## MgH$_2$WO$_5$ (P$\bar{1}$, No. 2)
PET-OMAD-S (machine-learned potential) results
incompressibility: 53 GPa

## YB$_2$C$_2$ (P4/mbm, No. 127)
PBEsol results
incompressibility: 186 GPa
observed: bulk modulus = 116 GPa (polycrystal)

## ordered Al$_{0.875}$Ga$_{0.125}$P$_{0.25}$As$_{0.75}$ (Imm2, No. 44)
PET-OMAD-S (machine-learned potential) results
incompressibility: 70 GPa

## Co2Sb (P4/nmm)
PET-OMat-S (machine-learned potential) results
incompressibility: 98 GPa

## W$_2$MoGe$_2$Si$_4$ (Imm2, No. 44)
SevenNet-l3i5 (machine-learned potential) results
incompressibility: 218 GPa

## SnPbSi2Ge4 (Cm)
GFN1-xTB (tight binding) results
incompressibility: 66 GPa

## Y3FeCu (P63/m)
MACE-MPA-0 (machine-learned potential) results
incompressibility: 49 GPa

## ScInN2 (P3m1)
r2SCAN+D3(BJ) results
incompressibility: 145 GPa

## SnSiC2 (P63mc)
PBE results
incompressibility: 158 GPa

## ordered BaTe$_{0.25}$Se$_{0.75}$ (Pm$\bar{3}$m, No. 221)
PBEsol results
incompressibility: 37 GPa

## CdGeZn$_2$Sn$_2$O$_8$ (C2/m, No. 12)
SevenNet-0 (machine-learned potential) results
incompressibility: 118 GPa

## Ca$_3$Ag$_3$AsP$_2$ (P$\bar{6}$2c, No. 190)
PET-OMat-S (machine-learned potential) results
incompressibility: 64 GPa

## Zn$_6$Se$_2$STe$_3$ (P31m, No. 157)
Stillinger-Weber (force field) results
incompressibility: 84 GPa

## SnSi$_2$Ge$_3$ (Cmc2$_1$, No. 36)
r2SCAN results
incompressibility: 74 GPa

## TiWSi$_4$ (F222, No. 22)
MACE-MPA-0 (machine-learned potential) results
incompressibility: 215 GPa

## ordered BiSbS$_{1.5}$Te$_{1.5}$ (Cm, No. 8)
PET-OMat-S+D3(BJ) (machine-learned potential) results
incompressibility: 32 GPa

## AgInI$_2$ (I4/mcm, No. 140)
PBEsol results
incompressibility: 24 GPa

## PbRuO$_4$ (P$\bar{4}$2$_1$m, No. 113)
MACE-MPA-0 (machine-learned potential) results
incompressibility: 119 GPa

## ordered LiAgSnSb$_{1.5}$As$_{0.5}$ (Fmm2, No. 42)
PET-OMat-S (machine-learned potential) results
incompressibility: 40 GPa

## Fe$_2$Ni$_3$ (C2/m, No. 12)
MACE-MPA-0 (machine-learned potential) results
incompressibility: 183 GPa

## In$_4$Ga$_2$As$_5$Sb (P3m1, No. 156)
PET-OMat-S (machine-learned potential) results
incompressibility: 49 GPa

## α-Ge
LDA results
incompressibility: 73 GPa
observed: bulk modulus = 75 GPa (diamond, 300 K)

## HgTe (F$\bar{4}$3m, No. 216)
PBEsol results
incompressibility: 42 GPa
observed: bulk modulus = 43.7 GPa (single crystal, 290 K, from measured single-crystal stiffnesses)

## TaVNb2O10 (P1)
PET-MAD-S 1.6+D3(BJ) (machine-learned potential) results
incompressibility: 131 GPa